CoPd3Sn4 (P-3m1) by r2SCAN meta-GGA → density ρ 9.209 g/cm3, nearest-neighbor distance averaged over all atoms 2.656 Å, length of lattice vector a 4.036 Å, unit-cell edge length c 10.90 Å, avg. NN distance at the Pd site (8 neighbors) 2.739 Å
infinite-layer nickelate GdNiO2, 12 GPa by HSE06 hybrid DFT → calculated band gap 0.00 eV
Hf3 Nb1 O8 (P-4m2, no. 115), -0.75% biaxial strain parallel to (001) by r2SCAN meta-GGA → strain energy 2.608 meV/atom, ⟨σ_∥⟩ (tension positive) -4.848 GPa
Al2TaNbO8 (Cm) by SevenNet-0+D3(BJ) (machine-learned potential) → lowest zone-center optical phonon frequency (negative if imaginary) 96.12 1/cm
Ag1 Au4 Sb1 (Cmmm, no. 65) by SG4 → average volume per atom 18.1 Å^3/atom
Co1 Cu2 S4 Sn1 (Fmm2, no. 42), uniaxial [010] strain of -3% by MACE-MPA-0 (machine-learned potential) → average volume per atom 19.3 Å^3/atom [experiment: unstrained Co1 Cu2 S4 Sn1 (I-42m): volume = 19.63 Å³/atom (diffraction)]
Al2 Ga1 Ge1 La2 (P-6m2, no. 187) by TM → average volume per atom 23.3 Å^3/atom
rock-salt AgF (Fm-3m, no. 225) by DFT (PBEsol) → DOS within ~0.2 eV of E_F 0.642 states/eV per atom, mean Fermi speed 1.850 10⁵ m/s
Cu2 Ge1 S3 (Imm2, no. 44), 2.5 GPa by PET-OMAD-S (machine-learned potential) → average volume per atom 17.4 Å^3/atom
Ir5 Pt1 (Cmmm, no. 65) by DFT (PBEsol) → average volume per atom 14.2 Å^3/atom
Mo1 Ru2 Zn1 (Fm-3m, no. 225) by AM05 → calculated band gap 0.00 eV
K1 Se6 U2 (Immm, no. 71) by r2SCAN meta-GGA → average volume per atom 27.8 Å^3/atom [experiment: volume = 27.17 Å³/atom (153 K, diffraction)]
MnIr3O8 (R-3m) by MS-B86bl → magnetization M 0.19 μB per atom
A15 Zr3Au (Pm-3n), +1.5% biaxial strain in the (111) plane by OFR2 → DOS within ~0.2 eV of E_F 1.041 states/eV per atom
Ca5 Cd4 Pd1 (P4/mmm, no. 123) by HSE06 hybrid DFT (remark: doubtful: the k-mesh, or the interpolation on it, may be too coarse) → DOS within ~0.2 eV of E_F 0.573 states/eV per atom
Fe2ZnSi (P4/mmm), +1.5% uniaxial strain along [001] by DFT-LDA → magnetization M 0.32 μB per atom
Ag1 Sc1 Zn6 (Amm2, no. 38) by SG4 (remark: doubtful: it includes the strain energy of another functional's geometry) → formation enthalpy -0.13 eV per atom
Sn7C (Pmm2) by DFT-LDA → DOS within ~0.2 eV of E_F 0.208 states/eV per atom
Ir7 Ni1 (Fm-3m, no. 225) by PBEsol+DMFT → max. long-lived d moment (PM state) 0.321 Bohr magnetons, max. d-shell μ_inst 1.036 Bohr magnetons, quasiparticle mass enhancement 1.191
Co2 La6 Pd1 (P-31m, no. 162) by r2SCAN meta-GGA → bulk modulus B 21 GPa
Mg4IrPtAl2 (P-6m2), -2% biaxial strain in the (0001) plane by HSE06 hybrid DFT (remark: doubtful) → DOS within ~0.2 eV of E_F 0.291 states/eV per atom
Ba3 In2 O6 (I4/mmm, no. 139) by HSE06 hybrid DFT → calculated band gap 2.10 eV [experiment: band gap = 2.8 eV (tetragonal, powder)]
Cs1 Pb2 Rb3 Sn2 (Pm, no. 6) by DFT (PBEsol) → avg. NN distance at the Pb site (2 neighbors) 2.998 Å
Sb1 Sc1 Sr1 (I4/mmm, no. 139) by SevenNet-l3i5 (machine-learned potential) → Voigt–Reuss–Hill shear modulus 18.77 GPa, polycrystalline Young's modulus (Hill) 49.01 GPa, C11 65.04 GPa, C12 42.51 GPa, C13 27.31 GPa, C33 58.41 GPa